DFT results

PBEsol run on Au (space group Fm3̄m), +4.5% biaxial (001) strain at constant perpendicular cell length finished: calculated band gap = 0.00 eV; vs measured: unstrained Au (Fm-3m): band gap 0 eV (a metal, no gap)
PBEsol run on Bi₂MnFeO₆ (bismuth manganese iron oxide) (space group R3), (0001) plane strained biaxially by +1% finished: density of states within about 0.2 eV of the Fermi level = 0.410 states/eV per atom, spin polarisation near the Fermi level = -95.52 %, largest spin moment on one atom = 3.477 μB, energy relative to the unstrained cell = 1.538 meV/atom, mean in-plane stress, positive in tension = 2.509 GPa
WC run on IrPtO₄ (iridium platinum oxide) (space group P3̄m1), (0001) plane strained biaxially by -1.6% finished: density of states within about 0.2 eV of the Fermi level = 0.438 states/eV per atom
LDA+U run on Mg₂TiSnO₆ (magnesium titanium tin oxide) (space group R3), (101̄0) plane strained biaxially by -3.6% (remark: doubtful) finished: hole mass (harmonic mean over directions) = 1.905 m_e
PBEsol run on Hg₄S₂SeTe (space group Pmmm) finished: formation energy = -0.07 eV per atom
r²SCAN+rVV10 run on GaIn₇TeSe₇ (space group P3m1) finished: volume = 29.6 Å³ per atom
PET-OMat-S (machine-learned potential) run on baddeleyite-type TiO₂, (010) plane strained biaxially by -0.5% finished: volume = 9.9 Å³ per atom; vs measured: unstrained TiO2 (P21/c): volume 8.68 Å³/atom (diffraction)
PBE run on HfNbAlC (hafnium niobium aluminum carbide) (space group P6̄m2) finished: density of states within about 0.4 eV of the Fermi level = 0.323 states/eV per atom